DFT results

Q: What does r²SCAN-L give for CsCl-type CsBr (space group Pm-3m)?
A: The lattice constant a is 4.303 Å.
Experimentally, it has a = 4.296 Å (CsCl type).

Q: What does PBEsol give for rock-salt rubidium fluoride (space group Fm3̄m, No. 225)?
A: The elastic constant C33 is 59.9 GPa, the elastic constant C44 is 10.5 GPa and the elastic constant C66 is 10.5 GPa.
Experiment gives it a C44 of 9.3 GPa (NaCl type, single crystal, 298 K).

Task: estimate the optB86b-vdW result for zinc chromite (space group Fd3̄m, No. 227).
Answer: bulk modulus 188 GPa
When it is measured, the bulk modulus is 183.1 GPa (spinel).

Q: What does PBEsol give for osmium diantimonide (space group Pnnm, No. 58)?
A: The formation energy is 0.0 eV per atom.
Measurements on it find a formation enthalpy of -22.2 kJ/mol (powder, high-temperature direct synthesis calorimetry).

Task: estimate the CAM-B3LYP result for antimony telluroiodide (space group C2/m, No. 12) (at the r2SCAN+rVV10 geometry).
Answer: calculated band gap 3.5 eV
In experiments on SbTeI (phase not stated), the optical gap is 1.25 eV (along c, E parallel to c).

Task: estimate the PBEsol result for hexagonal copper(II) sulfide.
Answer: formation energy -0.2 eV per atom
Measurements on it find a formation enthalpy of -54 kJ/mol (298 K).

Q: What does r²SCAN+rVV10 with independent particles and HSE06's gap give for zirconium triselenide (space group P2₁/m, No. 11) (at the r2SCAN+rVV10 geometry) (remark: at long wavelengths)?
A: The refractive index is 3.09 and the birefringence is 0.598.

Q: What does RPBE give for CuSe₃Br (space group Pmna, No. 53) (remark: it relaxed far from the starting structure)?
A: The isotropic shear modulus is 6.09 GPa, the isotropic Young's modulus is 15.7 GPa, the isotropic Poisson's ratio is 0.286, the elastic constant C11 is 54.3 GPa, the elastic constant C12 is 6.6 GPa and the elastic constant C13 is 10.7 GPa.

Q: What does rVV10 give for sodium triborate (space group P2₁/c, No. 14)?
A: The lattice constant a is 8.889 Å, the lattice constant b is 11.160 Å, the lattice constant c is 12.146 Å and the cell angle β is 89.94 degrees.

Q: What does LDA give for KEuPSe₄ (space group P2₁/m, No. 11)?
A: The lattice constant a is 6.567 Å, the lattice constant b is 6.715 Å, the lattice constant c is 8.793 Å and the cell angle β is 108.11 degrees.
Experimentally, it has a = 6.847, b = 6.952, c = 9.044 Å (crystal structure refinement, on the paper's own axes).

Q: What does HSE06 give for rock-salt potassium chloride (remark: without LO-TO splitting)?
A: The highest zone-center phonon is 131 cm⁻¹.
In experiments on it, the highest zone-centre phonon is 145.4 cm⁻¹.

Q: What does CAM-B3LYP give for Mg2Pb (space group Fm-3m) (on the r2SCAN structure)?
A: The calculated least direct gap is 2.73 eV.

Q: What does vdW-DF3-opt2 give for rutile nickel fluoride (remark: in its own antiferromagnetic order)?
A: The magnetic moment is 0.0 μB per atom.

Q: What does BEEF-vdW give for sodium lutetium sulfide (space group R3̄m, No. 166)?
A: The formation energy is -1.9 eV per atom.

Task: estimate the vdW-DF-cx result for La5Si3 (space group I4/mcm).
Answer: formation energy -0.6 eV per atom

Task: estimate the r²SCANh result for rhombohedral CsGeCl3 (space group R3m) (on the r2SCAN+rVV10 structure).
Answer: calculated band gap 2.5 eV

Task: estimate the r²SCAN+rVV10 result for barium manganese arsenide (space group I4/mmm, No. 139).
Answer: longitudinal speed of sound 4.07 km/s, transverse speed of sound 2.36 km/s and Debye temperature 272 K
When it is measured, the Debye temperature is 246 K (tetragonal ThCr2Si2-type, calorimetric, low-temperature heat capacity).

Task: estimate the vdW-DF-cx result for rubidium cobalt fluoride (space group Pm3̄m, No. 221) (remark: in its own antiferromagnetic order).
Answer: magnetic moment 0.0 μB per atom

Task: estimate the r2SCAN result for orthorhombic dicobalt silicide.
Answer: cohesive energy 5.00 eV per atom

Q: What does PBE+U give for the holmium nickel antimonide HoNiSb (space group F4̄3m, No. 216)?
A: The volume is 21 Å³ per atom.
As measured, HoNiSb (F-43m) has a volume of 20.46 Å³/atom (diffraction).

Task: estimate the vdW-DF-cx result for spinel zinc cobaltite.
Answer: lattice constant a 8.063 Å
Measurements on ZnCo2O4 (Fd-3m) find a = 8.047 Å (spinel).

Q: What does r²SCAN+D3 give for delafossite LaCuO₂ (remark: the highest polar mode's)?
A: The TO phonon at Γ is 625 cm⁻¹.

Q: What does HSE06 with spin-orbit coupling give for pyrite-type SiAs2 (space group Pa-3) (on the r2SCAN structure)?
A: The calculated band gap is 0.0 eV.

Task: estimate the G0W0@r²SCAN, plus r²SCAN's shift by spin-orbit coupling result for galena (PbS) (space group Fm-3m) (on the r2SCAN+rVV10 structure).
Answer: calculated least direct gap 0.42 eV
Experiment gives it a smallest direct gap of 0.41 eV (rocksalt, 300 K, direct).

Task: estimate the MS2 result for zinc aluminate spinel (space group Fd3̄m, No. 227).
Answer: bulk modulus 213 GPa
In experiments on ZnAl2O4 (Fd-3m), the bulk modulus is 201.7 GPa (gahnite, powder, isothermal, third-order Birch-Murnaghan, unusually high K' = 7.62).

Task: estimate the HSE06 result for KI (space group Fm-3m) (on the r2SCAN+rVV10 structure) (remark: on the structure from r²SCAN+rVV10, of the electrons alone, at long wavelengths).
Answer: refractive index 1.66 and birefringence 0.000
In the lab, it shows a refractive index of 1.63 (infrared optical material).

Q: What does PBE+D3 give for HoPt₂ intermetallic (space group Fd3̄m, No. 227)?
A: The lattice constant a is 7.590 Å.
Experiment gives it a = 7.591 Å (diffraction).

Task: estimate the r²SCAN+D3 result for UO (space group Fm-3m).
Answer: spin moment of U 1.68 μB

Task: estimate the LDA result for goslarite (ZnSO₄·7H₂O).
Answer: isotropic shear modulus 14.3 GPa, isotropic Young's modulus 37.8 GPa, isotropic Poisson's ratio 0.323, elastic constant C11 50.7 GPa, elastic constant C12 28.0 GPa and elastic constant C13 28.7 GPa

Q: What does vdW-DF2 give for double perovskite cesium sodium iron chloride (remark: without LO-TO splitting)?
A: The highest zone-center phonon is 261 cm⁻¹.
Experimentally, it has a highest zone-centre phonon of 299.7 cm⁻¹ (single crystal, 110 K, polarised Raman scattering).

Task: estimate the r²SCAN+D4 result for manganese metasilicate (space group P2₁/c, No. 14).
Answer: formation energy -2.6 eV per atom
Experiment gives MnSiO3 (P-1) a formation enthalpy of -302.5 kcal/mol (298 K).

Task: estimate the vdW-DF3-opt2 result for pentaniobium trisilicide (space group I4/mcm, No. 140).
Answer: volume 16 Å³ per atom
Measurements on Nb5Si3 (I4/mcm) find a volume of 15.91 Å³/atom (diffraction).